crystal  symmetry  case  theory  remark  result  expt.
MnCr6Al6  Immm  -  r2SCAN meta-GGA  -  volume 14.0 Å^3/atom  -
Al3B3P4As2  P3m1  -  DFT (PBEsol)  without LO-TO splitting  ω_max(Γ) 741 cm⁻¹  -
ZnMgO2  I-42d  -  DFT (PBEsol)  -  total (electronic + ionic) dielectric constant 7.4  -
Mo2TiWTe8  Imm2  -  rev-vdW-DF2  -  electronic DOS in a window of about ±0.4 eV centered on the Fermi energy 0.459 states/eV per atom  -
CdGe2ZnO4  Cmmm  -  SevenNet-0 (machine-learned potential)  -  ΔHf -0.86 eV/atom  -
C12H8AgN5O3  C2  at 1.5 GPa  HSE06+D3(BJ)  -  volume 10.1 Å^3/atom  C12H8AgN5O3 (C2) at ambient pressure: volume 11.46 Å³/atom (293 K, diffraction)
Pb2La4O  I4/mmm  -  MGGAC  -  electronic DOS in a window of about ±0.2 eV centered on the Fermi energy 1.164 states/eV per atom  -
Al4Fe2Mn  R-3m  at 5 GPa  PET-OMat-S (machine-learned potential)  -  volume 13.0 Å^3/atom  -
Sn2AuNi  P2_1/m  -  HSE06 hybrid DFT  -  electronic DOS in a window of about ±0.2 eV centered on the Fermi energy 0.265 states/eV per atom  -
Ag5F4I  I4/m  -  HSE06 hybrid DFT  -  theoretical direct band gap 2.077 eV; optical transition energy (median) 6.830 eV  -
CaLaCuSSe2  Cmcm  -  DFT (PBEsol)  -  volume 23.0 Å^3/atom  -
Ba2BiBr  R-3m  -  HSE06 hybrid DFT  -  density ρ 5.331 g/cm³; average nearest-neighbor distance ⟨dNN⟩ 3.494 angstrom; a-axis length 5.067 angstrom; unit cell dimension c 23.69 angstrom; mean Br-site bond distance (CN = 6) 3.605 angstrom  -
CS2  Pbcn  -  HSE06+D3  doubtful  conduction-band effective mass 1.52 mₑ  -
GaInO3 II  -  -  r2SCAN meta-GGA  -  volume 11.6 Å^3/atom  volume 11.42 Å³/atom (diffraction)
A15 AuZr3  -  +1.5% biaxial strain in the (111) plane  EAM (force field)  -  volume 23.0 Å^3/atom  unstrained AuZr3 (Pm-3n): volume 20.64 Å³/atom (diffraction)
CuSiSbS  R3m  -  r2SCAN meta-GGA  -  ΔHf -0.21 eV/atom  -
KSbCl4  C2/m  -  rev-vdW-DF2  -  bulk modulus 16 GPa  -
Ba2ZnAg3Sn4  P-4m2  -  optB88-vdW  -  electronic DOS in a window of about ±0.2 eV centered on the Fermi energy 0.440 states/eV per atom  -
Ni3Cu2Co2  R3m  -  DFT (PBEsol)  -  electronic DOS in a window of about ±0.2 eV centered on the Fermi energy 0.995 states/eV per atom; spin polarization around the Fermi energy -64.27 %; maximum local spin moment 1.671 Bohr magnetons  -
SbNiF6  R-3  at 3 GPa  DFT (PBEsol)  -  volume 12.6 Å^3/atom  -
PdNiSr2Se4  C2/m  -  r2SCAN meta-GGA  -  a-axis length 10.47 angstrom; unit-cell edge length b 6.962 angstrom; unit cell dimension c 5.570 angstrom; density ρ 5.368 g/cm³; average nearest-neighbor distance ⟨dNN⟩ 2.568 angstrom; angle between the a and c axes of the conventional cell 91.32 deg  -
CH4  I-43m  at 1 GPa  r2SCAN meta-GGA  doubtful  hole eff. mass (directional harmonic avg.) 1.607 mₑ  -
Nb2PdTe6  C2/m  -1.5% uniaxial strain along [010]  r2SCAN+rVV10  -  electronic DOS in a window of about ±0.2 eV centered on the Fermi energy 0.247 states/eV per atom; strain energy Es 1.528 meV atom⁻¹; σ (uniaxial, tension positive) -1.258 GPa  -
PdTcO4  P2_1/c  +3% biaxial strain in the (001) plane  r2SCAN meta-GGA  -  volume 11.3 Å^3/atom  -
CuAuPtSc  Pmmm  +1.5% biaxial strain in the (001) plane  r2SCAN meta-GGA  -  unit-cell edge length b 4.009 angstrom; density ρ 12.92 g/cm³; average nearest-neighbor distance ⟨dNN⟩ 2.816 angstrom; minimum first-shell coordination distance d_min of Cu 2.816 angstrom; maximum first-shell bond length around copper 2.851 angstrom; strain perpendicular to the (001) plane -2.227 %  -
AgZrSc4  P4/mmm  +0.8% biaxial strain in the (001) plane  r2SCAN meta-GGA  -  a-axis length 3.266 angstrom; unit cell dimension c 13.07 angstrom; density ρ 4.515 g/cm³; average nearest-neighbor distance ⟨dNN⟩ 3.076 angstrom; minimum first-shell coordination distance d_min of Zr 3.198 angstrom; maximum first-shell bond length around zirconium 3.266 angstrom  -
VMo4Sn  Cmmm  at 1.5 GPa  PET-OMat-S (machine-learned potential)  -  volume 16.0 Å^3/atom  -
Al4FeCo2  I4mm  -  MACE-MPA-0 (machine-learned potential)  without LO-TO splitting  ω_max(Γ) 317 cm⁻¹  -
SnTa4C2As  P-6m2  +2.4% biaxial strain in the (0001) plane  r2SCAN meta-GGA  -  strain perpendicular to the (0001) plane -2.256 %  -
Ti2AsPSe8  C2/m  -3.6% biaxial strain in the (001) plane  DFT-LDA  -  electronic DOS in a window of about ±0.4 eV centered on the Fermi energy 0.372 states/eV per atom  -
rock salt AlN  -  +0.75% uniaxial strain along [001]  DFT (PBEsol)  -  hole eff. mass (directional harmonic avg.) 0.667 mₑ; strain energy Es 0.530 meV atom⁻¹; σ (uniaxial, tension positive) 2.709 GPa  -
Sn2AgLaMg  I-4m2  -  r2SCAN-L  -  electronic DOS in a window of about ±0.2 eV centered on the Fermi energy 0.593 states/eV per atom  -